First-principles data

When monoclinic K$_{4}$Sr$_{2}$SnP$_{4}$ in Cc is calculated with r2SCAN+rVV10, the average Bader volume of K is 23.0 Å3, the average Bader volume of Sr is 21.4 Å3, the average Bader volume of Sn is 21.3 Å3 and the average Bader volume of P is 42.5 Å3.
We ran r2SCAN+rVV10 on C28H16Cu2F8N2O10 in P-1 and found that its mean net atomic charge of N from Bader analysis is -1.33 e, its mean net atomic charge of H from Bader analysis is 0.23 e, its mean net atomic charge of Cu from Bader analysis is 1.23 e, its mean net atomic charge of C from Bader analysis is 0.51 e, its mean net atomic charge of O from Bader analysis is -1.23 e and its mean net atomic charge of F from Bader analysis is -0.68 e.
When Rb6SnBr8 in R-3 is calculated with r2SCAN+rVV10 shifted to the HSE06 gap, the ordinary refractive index at 589 nm is 1.82 and the n$_{c}$(589 nm) is 1.81.
When orthorhombic Hf$_{4}$CoGa$_{3}$ in Pmm2 is calculated with r2SCAN meta-GGA, the bulk elastic modulus is 133 GPa.
When TiPtBi in R-3m is calculated with r2SCAN+rVV10, the reflectance (λ = 450 nm) is 52 %, the reflectance (λ = 550 nm) is 52 %, the reflectance (λ = 633 nm) is 52 % and the reflectance (λ = 650 nm) is 52 %.
When Y3CuIn3Ge2 in P-62m is calculated with r2SCAN meta-GGA, the E$_{form}$ is -0.66 eV atom⁻¹.
When δ-CsPbI3 in Pnma is calculated with r2SCAN+rVV10, the centroid of the occupied I 5p PDOS (E$_{VBM}$ = 0) is -1.31 eV.
When Sc12Ni5In in Immm is calculated with r2SCAN meta-GGA, the V$_{zz}$(In) is 4.83 ×10²¹ V/m², the asymmetry parameter of the electric field gradient at In is 0.31, the size of the In NMR quadrupolar coupling C$_{Q}$ is 90.1 MHz and the highest zero-field quadrupole resonance frequency of the In nuclei is 14.9 MHz.
We ran r2SCAN meta-GGA on CaCu6Sb2 in P4/mmm and found that its ω$_{p}$ is 5.30 eV, its Fermi velocity v$_{F}$ (rms) is 7.87 ×10⁵ m/s, its λ × ρ$_{0}$ is 14.5 ×10⁻¹⁶ Ω m², its lowest Drude plasma frequency is 4.93 eV, its largest principal plasma frequency is 5.47 eV and its resistivity–mean free path product along the best axis is 13.8 ×10⁻¹⁶ Ω m².
We ran r2SCAN meta-GGA on Fe3Co in Cmme and found that its Re(ε) at 633 nm is -2.7 and its imaginary permittivity ε″ at 633 nm is 18.
We ran r2SCAN+rVV10 on orthorhombic Ba$_{5}$Fe$_{4}$S$_{11}$ in Pmn2$_{1}$ and found that its elastic stiffness constant C$_{44}$ is 22.4 GPa, its elastic stiffness constant C$_{55}$ is 17.7 GPa and its elastic stiffness constant C$_{66}$ is 10.1 GPa.
When Sr2Ag4ZnGa3 in P-4m2 is calculated with r2SCAN meta-GGA (remark: metallic, and in good metals electrons carry most of the heat), the bulk-to-shear modulus ratio is 3.66, the longitudinal sound velocity is 3.52 km s⁻¹, the transverse elastic wave velocity v$_{t}$ is 1.57 km s⁻¹, the Debye velocity is 1.78 km s⁻¹, the Debye temp. is 189 K and the minimum lattice contribution to the thermal conductivity is 0.48 W/m·K.
When monoclinic K$_{3}$Y$_{2}$HfS$_{6}$ in C2/m is calculated with r2SCAN meta-GGA, the Re(ε) at 633 nm is 4.2 and the imaginary permittivity ε″ at 633 nm is 0.29.
When VCoRhGe in I-4m2 is calculated with r2SCAN meta-GGA, the V 3d PDOS per atom integrated over occupied states is 3.9, the vanadium 3d band centre (filled states only, Fermi level at zero) is -2.56 eV, the Co 3d PDOS per atom integrated over occupied states is 7.9, the cobalt 3d band centre (filled states only, Fermi level at zero) is -2.07 eV, the Rh 4d PDOS per atom integrated over occupied states is 8.3 and the rhodium 4d band centre (filled states only, Fermi level at zero) is -3.67 eV.
We ran r2SCAN meta-GGA on monoclinic Zr$_{2}$Cr$_{4}$Ga$_{3}$N$_{3}$ in C2/c and found that its Ga 4p PDOS per atom integrated over occupied states is 2.4, its gallium 4p band centre (filled states only, Fermi level at zero) is -4.12 eV, its N 2p PDOS per atom integrated over occupied states is 4.1 and its nitrogen 2p band centre (filled states only, Fermi level at zero) is -6.17 eV.
When Ca2MnInO5 in P21 is calculated with r2SCAN+U, the magnetic moment is 0.00 μ_B/atom.
When RbCuS in Pnma is calculated with r2SCAN+rVV10, the computed E$_{gap}$ is 1.88 eV.
We ran r2SCAN meta-GGA on hexagonal Y$_{3}$Pt$_{2}$AuIn$_{3}$ in P$\bar{6}$2m and found that its reflectance (λ = 450 nm) is 49 %, its reflectance (λ = 550 nm) is 56 %, its reflectance (λ = 633 nm) is 52 % and its reflectance (λ = 650 nm) is 51 %.
When C7H10N2O6 in C2/c is calculated with HSE06 hybrid DFT, the computed minimum direct energy gap is 6.39 eV and the computed band-gap energy (incl. SOC) is 6.34 eV.
We ran r2SCAN+U on orthorhombic lanthanum iron oxide in Imma and found that its band-gap shift per unit pressure is -4.0 meV/GPa, its computed derivative of the band gap with respect to ln V is 0.71 eV, its computed direct-gap volume deformation potential a$_{V}$ is 0.71 eV, its logarithmic derivative of the magnetic moment with respect to volume is 0.12 and its bulk modulus B is 178 GPa. Experimentally, LaFeO3 (Pnma) has a bulk modulus of 172 GPa (high-pressure diffraction).
When SrAu2Zn in R-3m is calculated with r2SCAN meta-GGA, the reflectance (λ = 450 nm) is 59 %, the reflectance (λ = 550 nm) is 65 %, the reflectance (λ = 633 nm) is 70 % and the reflectance (λ = 650 nm) is 71 %.
We ran r2SCAN meta-GGA on tetragonal Ag$_{2}$AlBO$_{4}$ in I$\bar{4}$ and found that its effective mass of electrons is 0.41 m₀.
When La5In2 in Ibam is calculated with r2SCAN meta-GGA, the average Bader volume of La is 30.8 Å3 and the average Bader volume of In is 41.0 Å3.
We ran r2SCAN+rVV10 on tetragonal LiTlBr$_{4}$ in I$\bar{4}$ and found that its elastic stiffness constant C$_{11}$ is 14.5 GPa, its elastic stiffness constant C$_{12}$ is 9.1 GPa, its elastic stiffness constant C$_{13}$ is 10.4 GPa, its elastic stiffness constant C$_{33}$ is 17.6 GPa, its elastic stiffness constant C$_{44}$ is 8.6 GPa and its elastic stiffness constant C$_{66}$ is 8.0 GPa.
We ran r2SCAN+rVV10 on tetragonal Ca$_{3}$Bi$_{5}$ in I$\bar{4}$m2 and found that its Bi 6s PDOS per atom integrated over occupied states is 1.9, its bismuth 6s band centre (filled states only, Fermi level at zero) is -10.98 eV, its Bi 6p PDOS per atom integrated over occupied states is 3.8 and its bismuth 6p band centre (filled states only, Fermi level at zero) is -2.64 eV.
We ran r2SCAN meta-GGA on tetragonal ScHfSb in I4/mmm and found that its Re(ε) at 633 nm is 1.4 and its imaginary permittivity ε″ at 633 nm is 15.
We ran r2SCAN meta-GGA on orthorhombic GdZr$_{2}$F$_{11}$ in Ibam and found that its F 2p PDOS per atom integrated over occupied states is 5.5 and its centroid of the occupied F 2p PDOS (E$_{VBM}$ = 0) is -1.57 eV.
When orthorhombic Ti$_{3}$NiIr$_{2}$Ga$_{2}$Al in Amm2 is calculated with r2SCAN meta-GGA, the atomic volume is 14.6 Å³/atom.
We ran r2SCAN meta-GGA on HfGaSi in Cmcm and found that its mean net atomic charge of Hf from Bader analysis is 1.39 e, its mean net atomic charge of Ga from Bader analysis is -0.39 e and its mean net atomic charge of Si from Bader analysis is -1.01 e.
We ran r2SCAN shifted to the HSE06 gap on half-Heusler YPdBi in F-43m and found that its long-wavelength index of refraction is 4.57, its electronic dielectric constant is 20.9, its refractive index at 589 nm is 4.44, its photon energy at which the direct absorption coefficient reaches 1 μm⁻¹ is 0.40 eV, its computed absorption onset relative to the band gap is 0.10 eV and its photon energy at which the direct absorption coefficient reaches 10 μm⁻¹ is 1.19 eV.
We ran r2SCAN shifted to the HSE06 gap on trigonal Cs$_{3}$In$_{2}$F$_{9}$ in P$\bar{3}$m1 and found that its photon energy at which the direct absorption coefficient reaches 1 μm⁻¹ is 6.38 eV, its computed absorption onset relative to the band gap is 0.20 eV, its photon energy at which the direct absorption coefficient reaches 10 μm⁻¹ is 7.79 eV, its direct absorption coefficient at 589 nm is 0.00 per μm and its photovoltaic efficiency limit of a 0.5 μm film from direct optical transitions is 0.0 %.
We ran r2SCAN meta-GGA on Ti3Ni2Ga3 in P-62m and found that its Ti 3d PDOS per atom integrated over occupied states is 2.9, its titanium 3d band centre (filled states only, Fermi level at zero) is -2.15 eV, its Ni 3d PDOS per atom integrated over occupied states is 8.8, its nickel 3d band centre (filled states only, Fermi level at zero) is -2.77 eV, its Ga 4s PDOS per atom integrated over occupied states is 1.1 and its gallium 4s band centre (filled states only, Fermi level at zero) is -6.98 eV.